DFT results

crystal & space group & case & method & volume [Å³/atom] & measured \\
\hline
Rb2NaTlI4 & P2/m & - & r2SCAN+rVV10+SOC & 42.9 & - \\
Rb2NaCaF6 & Fm-3m & - & PET-OMAD-S (machine-learned potential) & 17.5 & - \\
Sr2CN2F2 & P-3m1 & -1% uniaxial strain along [1-100] & WC & 16.5 & - \\
Cu2In & C2/c & - & r2SCAN+rVV10 & 14.6 & - \\
Ba2Y2O5 & C2/m & - & GGA-PBEsol & 16.9 & - \\
ordered In0.25Ga0.75As & Pm & - & SG4 & 23.9 & - \\
MgPtP & P-6m2 & - & optB88-vdW & 17.3 & - \\
TaNb2Au6 & R-3m & at 8 GPa & GGA-PBEsol & 16.2 & - \\
CaSrBiAsO6 & R3 & - & GGA-PBEsol & 13.2 & - \\
LaCu2BiO2Te2 & P4mm & - & SevenNet-l3i5 (machine-learned potential) & 20.5 & - \\
InBr & Cmcm & - & AM05 & 31.7 & volume = 32.67 Å³/atom (diffraction) \\
TaTiCN & P-6m2 & - & TPSS & 10.8 & - \\
K2CN2 & C2/m & - & r²SCAN & 17.9 & - \\
Sr2ScLaIr & P4/mmm & - & revTPSS & 37.4 & - \\
orthorhombic NiGe & Pnma & - & r2SCAN+rVV10 & 13.1 & volume = 13.40 Å³/atom (diffraction) \\
BaWF6 & Fm-3m & +2% uniaxial strain along [001] & r²SCAN & 24.0 & - \\
SrSnO3 & Cmcm & - & AM05 & 13.3 & SrSnO3 (Pnma): volume = 13.07 Å³/atom (diffraction) \\
ordered HfSi0.5Ge0.5O4 & I-4m2 & - & SevenNet-l3i5 (machine-learned potential) & 11.4 & - \\
Cs2CdSnBr6 & Fm-3m & - & r²SCAN & 36.8 & - \\
YScCS & P-6m2 & - & LDA & 16.2 & - \\
Ta2WN3 & P-62c & - & LDA & 10.9 & - \\
BeIn2SnAs2P2 & C2 & at 3 GPa & HISS+SOC & 22.6 & - \\
ordered CuBS1.5Se0.5 & C2 & - & PET-OMat-S (machine-learned potential) & 14.9 & - \\
Pt5InP & P4/mmm & - & r²SCAN & 15.8 & - \\